Simulation summary

PET-OMAD-S (machine-learned potential) gives AlH3 (Pnnm) a volume of 9.5 Å³ per atom. In experiments on AlH3 (Pnnm), the volume is 9.52 Å³/atom (293 K, diffraction).
SevenNet-0 (machine-learned potential) predicts that Nb2OSi (C2) (remark: doubtful: it relaxed to a cell whose proportions differ from the given one's by over 8%) has a volume of 14.4 Å³ per atom.
PBEsol predicts that Hf₂NbN₃ (Immm, #71) has a volume of 11.1 Å³ per atom.
MACE-MPA-0 (machine-learned potential) gives Zr₂AlRu₃ (P-3m1, #164) a volume of 16.2 Å³ per atom.
PBE predicts that NaGaSe₂ (I4/mcm, #140) has a volume of 23.9 Å³ per atom.
r2SCAN gives TiNbVTaO₈ (Pm, #6) a volume of 11.3 Å³ per atom.
PBEsol gives Sc₅InN₆ (C2/m, #12) a volume of 11.4 Å³ per atom.
PBEsol gives fcc Al a volume of 16.3 Å³ per atom. In the lab, it shows a volume of 16.60 Å³/atom (diffraction).
LDA predicts that L12 Pd₃Pb has a volume of 16.1 Å³ per atom. In the lab, Pd3Pb (Pm-3m) shows a volume of 16.16 Å³/atom (diffraction).
PBE predicts that Na₂In₃SnPb₂ (Pmmm, #47) has a volume of 27.8 Å³ per atom.
r2SCAN predicts that CsH2PO4 (P21/m) has a volume of 14.5 Å³ per atom. Experiment gives it a volume of 14.67 Å³/atom (diffraction).
PET-OMat-S (machine-learned potential) gives Mn3Ge (Pm-3m) a volume of 12.2 Å³ per atom.